Simulation summary

Q: What does DFT (PBE) give for Nb3W3C5 (space group Cm, No. 8) (-1.6% biaxial strain parallel to (001))?
A: The volume is 11.5 Å³ per atom.

Q: What does SevenNet-l3i5 (machine-learned potential) give for Bi2ScAlO6 (space group P4/mmm) (remark: without LO-TO splitting)?
A: The top optical phonon is 778 cm⁻¹.

Task: estimate the DFT (PBEsol) result for SnGeO4 (space group Cmmm) (+1.5% biaxial strain in the (010) plane) (remark: doubtful: the gap is so narrow that the bands may be inverted).
Answer: mean electron mass 0.13 electron masses

Task: estimate the r2SCAN meta-GGA result for a sheet of GeI2.
Answer: ionization potential 6.10 eV

Task: estimate the DFT (PBE) result for Tm2RuCo2Ga9 (space group Cmcm, No. 63).
Answer: lattice constant a 12.63 Å, lattice constant b 7.508 Å and lattice constant c 9.461 Å

Q: What does r2SCAN meta-GGA give for W3Re (space group Immm, No. 71)?
A: The density of states within about 0.2 eV of the Fermi level is 0.586 states/eV per atom and the mean Fermi velocity is 6.466 10⁵ m/s.

Task: estimate the DFT (PBEsol) result for MgSn3Zn2O6 (space group P3m1).
Answer: mean electron mass 0.64 electron masses

Task: estimate the non-SCC DFTB (tight binding) result for 6H-SiC (space group P63mc, No. 186) (-1.5% uniaxial deformation along [0001]).
Answer: volume 10.4 Å³ per atom
Experimentally, unstrained SiC (6-layer polytype, P63mc) has a volume of 10.36 Å³/atom (diffraction).

Q: What does r2SCAN meta-GGA give for Pd3Ir (space group C2/c, No. 15)?
A: The volume is 14.7 Å³ per atom.

Task: estimate the GFN1-xTB (tight binding) result for ordered MoS0.25Se1.75 (space group Pm, No. 6) (+2% uniaxial deformation along [100]) (remark: doubtful: it relaxed to a cell whose proportions differ from the given one's by over 8%).
Answer: mean electron mass 0.98 electron masses

Q: What does DFT (PBE) give for W2Sn2SSe7 (space group P3m1)?
A: The density of states within about 0.4 eV of the Fermi level is 0.246 states/eV per atom.

Q: What does DFT (PBE) give for Sc2MgSnO6 (space group P-6m2, No. 187)?
A: The energy of formation is -2.52 eV per atom.

Q: What does HSE03 give for CdZnSSe (space group P-6m2, No. 187) (in the unit cell of GeZnSSe)?
A: The calculated band gap is 1.46 eV.
Experimentally, Cd0.5Zn0.5S0.5Se0.5 (wurtzite, P63mc) has a band gap of 2.45 eV (film, 300 K, optical transmission).

Q: What does r²SCAN+D3(BJ) give for CsAgF2 (space group P4/mmm, No. 123)?
A: The volume is 21.0 Å³ per atom.

Task: estimate the r2SCAN meta-GGA result for SnSi2Ge3 (space group Imm2, No. 44).
Answer: hole mass (harmonic mean over directions) 0.114 m_e

Q: What does r2SCAN meta-GGA give for Zr4SiO10 (space group R-3m) (remark: doubtful: it includes the strain energy of another functional's geometry)?
A: The energy of formation is -3.26 eV per atom.

Task: estimate the HSE06@PBE result for ordered W0.25Mo0.75Se2 (space group Pmm2, No. 25) (+0.75% uniaxial deformation along [100]).
Answer: calculated band gap 1.29 eV

Q: What does DFT (PBEsol) give for VTa2NbO8 (space group Imm2)?
A: The density of states within about 0.4 eV of the Fermi level is 0.399 states/eV per atom, the spin polarisation near the Fermi level is 27.36 % and the largest spin moment on one atom is 1.565 μB.

Task: estimate the SCAN result for Cu2ZnHfSe4 (space group I-42m, No. 121) (remark: doubtful).
Answer: mean electron mass 0.57 electron masses

Q: What does TPSS give for AgSbTi2O6 (space group R3, No. 146) (remark: doubtful: it includes the strain energy of another functional's geometry)?
A: The energy of formation is -2.14 eV per atom.

Task: estimate the PW91 result for a two-dimensional (2D) nanosheet of BN (+0.8% in-plane biaxial strain).
Answer: electron affinity 1.27 eV

Q: What does vdW-DF-C09 give for CrZrN2Cl (space group F222, No. 22) (in the unit cell of VZrN2Cl) (remark: doubtful)?
A: The density of states within about 0.4 eV of the Fermi level is 0.518 states/eV per atom.

Task: estimate the DFT (PBEsol) result for GaAl11 (space group Amm2).
Answer: density of states within about 0.4 eV of the Fermi level 0.386 states/eV per atom

Task: estimate the HSE06@PBE result for Li2SrSnS4 (space group I-42m, No. 121) (+2.4% uniaxial deformation along [100]).
Answer: calculated smallest direct gap 3.571 eV
Measurements on unstrained Li2SrSnS4 (I-42m) find a band gap of 3.1 eV (powder, optical absorption edge).

Q: What does DFT (PBEsol) give for Ca2TiPbO6 (space group Fm-3m, No. 225)?
A: The volume is 13.0 Å³ per atom.

Task: estimate the rSCAN result for NbW (space group Pm-3m).
Answer: density of states within about 0.2 eV of the Fermi level 0.570 states/eV per atom and mean Fermi velocity 8.366 10⁵ m/s

Q: What does DFT (PBEsol) give for Be4La2YScO10 (space group P1, No. 1)?
A: The volume is 10.7 Å³ per atom.

Q: What does DFT-LDA give for ordered Ga0.5Al0.5N (space group P3m1, No. 156) (+2% biaxial strain parallel to (0001))?
A: The hole mass (harmonic mean over directions) is 0.737 m_e.

Q: What does DFT (PBEsol) give for CsSi (space group Cmcm, No. 63)?
A: The energy of formation is 0.05 eV per atom.

Q: What does HSE06@PBE give for ordered Ge0.5Si2.5N4 (space group Pm, No. 6) (+1% biaxial strain parallel to (010))?
A: The calculated smallest direct gap is 5.611 eV.

Q: What does SevenNet-0 (machine-learned potential) give for CuZn2O3 (space group P3m1, No. 156)?
A: The energy of formation is -1.11 eV per atom.

Q: What does HSE06 hybrid DFT give for hexagonal Sm2O3 (space group P-3m1, No. 164)?
A: The net moment is 2.00 μB per atom.